DFT results

formula & space group & system & theory & result & expt. \\
\hline
HfSeTe & - & sheet & DFT-PBEsol & unit-cell parameter a 3.795 Å; mean nearest-neighbor separation 2.722 Å; thickness t measured between outermost atomic centres 3.345 Å; shortest center-to-vertex distance in the Se coordination polyhedron 2.646 Å; longest Se–neighbour distance in the first coordination sphere 2.646 Å & - \\
SnMg$_{5}$O$_{6}$ & Cmmm, orthorhombic & at p = 5 GPa & DFT-r2SCAN & unit-cell parameter a 4.425 Å; unit-cell parameter b 12.97 Å; lattice constant c 4.390 Å; crystallographic density D$_{x}$ 4.433 g/cm3; mean nearest-neighbor separation 2.087 Å; mean bond length between the Sn site and its 6 nearest neighbours 2.255 Å & - \\
CoAuF$_{3}$ & R$\bar{3}$c, rhombohedral & - & PBE+U & unit-cell parameter a 5.753 Å; lattice constant c 13.99 Å & - \\
TiLa$_{2}$PbO$_{6}$ & R$\bar{3}$, rhombohedral & at p = 4.5 GPa & DFT-PBE & unit-cell parameter a 6.064 Å; lattice constant c 13.86 Å; crystallographic density D$_{x}$ 7.098 g/cm3; mean nearest-neighbor separation 2.100 Å; shortest center-to-vertex distance in the La coordination polyhedron 2.346 Å; longest La–neighbour distance in the first coordination sphere 2.595 Å & - \\
Zn$_{8}$S$_{7}$Se & P3m1, trigonal & - & DFT (LDA) & unit-cell parameter a 3.765 Å; lattice constant c 24.64 Å; crystallographic density D$_{x}$ 4.537 g/cm3; mean nearest-neighbor separation 2.298 Å; shortest center-to-vertex distance in the Se coordination polyhedron 2.363 Å; longest Se–neighbour distance in the first coordination sphere 2.405 Å & - \\
C15 V$_{2}$Ta & Fd$\bar{3}$m, cubic & uniaxial [111] strain of +0.8% & DFT-PBEsol & unit-cell parameter a 7.055 Å; crystallographic density D$_{x}$ 10.70 g/cm3; mean nearest-neighbor separation 2.631 Å; shortest center-to-vertex distance in the Ta coordination polyhedron 2.915 Å; longest Ta–neighbour distance in the first coordination sphere 3.076 Å; average strain perpendicular to the loading direction -0.337 % & unstrained V2Ta (Fd-3m): a = 7.16 Å (diffraction) \\
Nb$_{4}$AsP$_{3}$ & C2, monoclinic & uniaxial [010] strain of -1% & DFT-PBE & unit-cell parameter a 4.789 Å; unit-cell parameter b 11.38 Å; lattice constant c 4.789 Å; crystallographic density D$_{x}$ 6.864 g/cm3; mean nearest-neighbor separation 2.543 Å; shortest center-to-vertex distance in the Nb coordination polyhedron 2.524 Å & - \\
Pt4GeSi3 & Pm & +1.2% biaxial strain in the (100) plane & DFT-PBE & unit-cell parameter a 5.644 Å; unit-cell parameter b 3.703 Å; lattice constant c 6.104 Å; crystallographic density D$_{x}$ 12.20 g/cm3; mean nearest-neighbor separation 2.445 Å; shortest center-to-vertex distance in the Pt coordination polyhedron 2.410 Å & - \\
Sn3SiO8 & Cmmm & at 15 GPa & DFT-PBE & unit-cell parameter a 6.427 Å; unit-cell parameter b 6.435 Å; lattice constant c 6.134 Å; crystallographic density D$_{x}$ 6.704 g/cm3; mean nearest-neighbor separation 1.887 Å; shortest center-to-vertex distance in the Sn coordination polyhedron 1.977 Å & - \\
In$_{2}$CdMg$_{2}$SiO$_{8}$ & Cm, monoclinic & (001) biaxial strain, ε = -0.8% & DFT-r2SCAN & unit-cell parameter a 17.20 Å; unit-cell parameter b 3.263 Å; lattice constant c 5.972 Å; crystallographic density D$_{x}$ 5.457 g/cm3; mean nearest-neighbor separation 1.923 Å; shortest center-to-vertex distance in the Si coordination polyhedron 1.658 Å & - \\
InMgMn$_{6}$C$_{2}$ & Fm$\bar{3}$m, cubic & ferromagnetic & DFT-PBEsol & unit-cell parameter a 7.697 Å; crystallographic density D$_{x}$ 7.178 g/cm3; mean nearest-neighbor separation 2.084 Å & - \\
β-Si$_{3}$N$_{4}$ & P6$_{3}$/m, hexagonal & uniaxial [0001] strain of +0.8% & DFT-PBE & unit-cell parameter a 7.650 Å; lattice constant c 2.949 Å; crystallographic density D$_{x}$ 3.118 g/cm3; mean nearest-neighbor separation 1.744 Å; shortest center-to-vertex distance in the Si coordination polyhedron 1.742 Å; longest Si–neighbour distance in the first coordination sphere 1.754 Å & unstrained Si3N4 (hexagonal, P63/m): a = 7.608, c = 2.911 Å (298 K, hexagonal form with the shorter c axis); unstrained Si3N4 (β, P63/m): density 3.1 g/cm³ (ceramic, hot-pressed) \\